At the DFT (PBEsol) level, TaMnZn (#40) shows a V/N of 13.5 A^3/atom.

At the PET-MAD-S 1.6 (machine-learned potential) level, Li2AuSn (#216) shows a V/N of 17.0 A^3/atom. When it is measured, the volume is 16.68 Å³/atom (diffraction).

At the rigid-ion Morse (force field) level, γ-Ca2SiO4 (+1.2% (010) biaxial strain) shows a V/N of 14.0 A^3/atom. In experiments on unstrained Ca2SiO4 (Pnma), the volume is 13.72 Å³/atom (diffraction).

According to DFT (PBEsol), TiN has a V/N of 9.3 A^3/atom. Experiment gives it a volume of 9.51 Å³/atom (diffraction).

According to DFT-LDA, NiCu (#187) has a V/N of 10.4 A^3/atom.

According to DFT (PBEsol), HfNi5 (F-43m) has a V/N of 11.9 A^3/atom.

At the PBEsol+D3(BJ) level, w-BN (P63mc) shows a V/N of 5.8 A^3/atom. Experimentally, BN (F-43m) has a volume of 5.91 Å³/atom (diffraction).

At the r2SCAN meta-GGA level, LaMnPO (P4/nmm) (at 4 GPa) shows a V/N of 17.4 A^3/atom.

According to DFT (PBE), zinc-blende CdSe (#216) has a V/N of 29.8 A^3/atom. Experimentally, CdSe (P63mc) has a volume of 28.05 Å³/atom (diffraction).

At the vdW-DF-C09 level, TiSe (#194) (+2.4% (0001) biaxial strain) shows a V/N of 17.6 A^3/atom. As measured, unstrained TiSe (P63/mmc) has a volume of 17.06 Å³/atom (diffraction).

At the PET-OMat-S (machine-learned potential) level, tetragonal CdP2 shows a V/N of 24.0 A^3/atom. Measurements on it find a volume of 23.04 Å³/atom (diffraction).

At the DFT (PBE) level, Mn2FeNi (#123) shows a V/N of 11.9 A^3/atom.